Band gap, by material and method

scheelite-type BaMoO4: calculated: PBE0 6.50 eV; GW (G0W0@HSE06) 6.95 eV; r²SCAN 4.50 eV; GGA-PBE 4.02 eV; GGA-PBEsol 4.04 eV | experiment: 4.5 eV (optical gap, scheelite, powder, ball-milled 5 h at 500 rpm, crystallite size 24 nm, UV-Vis absorption); 4.3 eV (optical gap, scheelite, powder, solid-state synthesis at 900 C, crystallite size 154 nm, UV-Vis absorption)
stannite Cu2CdSnS4 (I-42m): calculated: GGA-PBEsol 0.00 eV; r²SCAN 0.29 eV; PBE0 1.87 eV; GW (G0W0@HSE06) 0.83 eV; HSE06 1.09 eV | experiment: 1.29 eV (stannite, direct); 1.45 eV; 1.37 eV; 1.39 eV (tetragonal)
chalcopyrite CdSnP2 (I-42d): calculated: GGA-PBE 0.25 eV; PBE0 1.78 eV; LDA 0.20 eV; GGA-PBEsol 0.36 eV; mBJ 1.19 eV | experiment: 1.17 eV (chalcopyrite, 298 K, direct); 1.16 eV (chalcopyrite)
Ag3CuS2 (I41/amd): calculated: GGA-PBEsol 0.00 eV; LDA 0.00 eV; r²SCAN 0.47 eV; PBE0 1.69 eV; HSE06 0.98 eV | experiment: 1.05 eV (room-temperature tetragonal, powder, 300 K, diffuse reflectance)
monoclinic BiCrO3: calculated: r²SCAN+U 2.01 eV; GGA-PBE 0.70 eV; HSE06 2.88 eV; r²SCAN 1.64 eV; r²SCAN+rVV10 1.52 eV | experiment: 2.7 eV (approximate value); 1.4 eV (monoclinic distorted perovskite, powder, soft X-ray emission and absorption)
Sr5Nb4O15 (P-3c1): calculated: DD-RSH-CAM with spin-orbit coupling 5.50 eV; r²SCAN0 5.58 eV; GW (G0W0@r²SCAN) 4.77 eV; PBE0 5.23 eV; LDA 3.01 eV | experiment: 4.04 eV (optical gap, at an unstated temperature, from the onset of diffuse reflectance, on a powder)
RbAuCl4 (C2/c): calculated: GGA-PBE 1.97 eV; LDA 1.70 eV; r²SCAN 2.19 eV; GGA-PBEsol 2.00 eV; GW (G0W0@r²SCAN) 4.31 eV | experiment: 2.37 eV (optical gap, layered ABX4 type, monoclinic, powder absorption spectroscopy)
CsCl-type LaMg: calculated: HSE03 0.00 eV; GW (G0W0@PBE) 0.00 eV; HSE06 0.00 eV; LDA 0.00 eV; GGA-PBE 0.00 eV | experiment: 0 eV (a metal, no gap)
Nd2Hf2O7 (Fd-3m): calculated: GGA-PBE 0.59 eV; LDA+U 3.64 eV; r²SCAN+D3(BJ) 1.93 eV; B3LYP+D3(BJ)-ATM 5.21 eV | experiment: 5.0 eV (single crystal, ultraviolet absorption)
ZnSnSb2 (I-42d): calculated: HSE06 0.50 eV; GGA-PBEsol 0.00 eV; LDA 0.00 eV; r²SCAN 0.18 eV; mBJ 0.43 eV | experiment: 0.4 eV
T2-Nb5SiB2: calculated: GGA-PBE 0.00 eV; GGA-PBEsol 0.00 eV; r²SCAN 0.00 eV | experiment: 0 eV (Mo5SiB2 type (T2 phase), a metal, no gap)
clinopyroxene CaMnGe2O6: calculated: r²SCAN+U 1.96 eV; r²SCAN+U+rVV10 1.85 eV; r²SCAN 1.31 eV; HSE06 2.91 eV | experiment: 3.44 eV (powder, diffuse reflectance)
β-Pd2As: calculated: GGA-PBEsol 0.00 eV; r²SCAN+rVV10 0.00 eV; r²SCAN 0.00 eV | experiment: 0 eV (Fe2P type (C22), a metal, no gap)
CrVO4-type InPO4 (Cmcm): calculated: LDA 2.46 eV; r²SCAN 3.31 eV; GW (G0W0@PBEsol) 5.02 eV; HSE06 4.48 eV; GGA-PBEsol 2.52 eV | experiment: 4.5 eV (orthorhombic); 3.8 eV
AuCu3-type ThSn3 (Pm-3m): calculated: GGA-PBEsol 0.00 eV; r²SCAN+rVV10 0.00 eV; GGA-PBE 0.00 eV; r²SCAN 0.00 eV; LDA 0.00 eV | experiment: 0 eV (L1_2, a metal, no gap)
CuSe3I (R-3m): calculated: r²SCAN+rVV10 1.29 eV; HSE06 2.01 eV | experiment: 1.95 eV; 2.0 eV (optical gap, single crystal, 298 K, approximate value, spectral reflectance)